KSrP [F-43m, no. 216] | LDA | volume 32 Å³/atom
BAl4Sb3As2 [R3m] | HSE06 | volume 25 Å³/atom
lithium aluminum oxide [P3m1, no. 156] | r2SCAN | volume 9 Å³/atom; vs observed: LiAlO2 (P41212): volume 10.52 Å³/atom (diffraction)
ZnSnSeO6 [P312, no. 149] | PBEsol | volume 11 Å³/atom
beryllium telluride [P-3m1, no. 164] | r2SCAN+rVV10 | volume 24 Å³/atom
CdI2-type hafnium disulphide, at 3 GPa | LDA | volume 19 Å³/atom
ordered Mg0.5Hg0.5S [P-4m2, no. 115], at 2 GPa | PBEsol | volume 23 Å³/atom
Fe6ZnSi [P4/mmm, no. 123] | SOGGA11 | volume 12 Å³/atom
CsFeF6 [R-3m, no. 166] | B3LYP | volume 19 Å³/atom
hexagonal Sb2Te [P-3m1], +1.5% biaxial strain in the (10-10) plane | rVV10 | volume 34 Å³/atom
Zn2HgO3 [C2/m, no. 12] | GAM | volume 13 Å³/atom
ordered Cd0.6Hg0.4Se [I-4m2, no. 119], +2% uniaxial strain along [100] | MS1 | volume 29 Å³/atom
CrFe2Pd2 [I4/mmm, no. 139], at 1.5 GPa | r2SCAN (remark: doubtful) | volume 14 Å³/atom
CuIn3As2Se2 [P-4m2, no. 115] | HSE06 | volume 27 Å³/atom
TiZrS4 [Cm] | HSE06+D3(BJ) | volume 20 Å³/atom
Ca2MgPAs [Cmc21], +1.6% biaxial strain in the (010) plane | PET-OMat-S (machine-learned potential) | volume 25 Å³/atom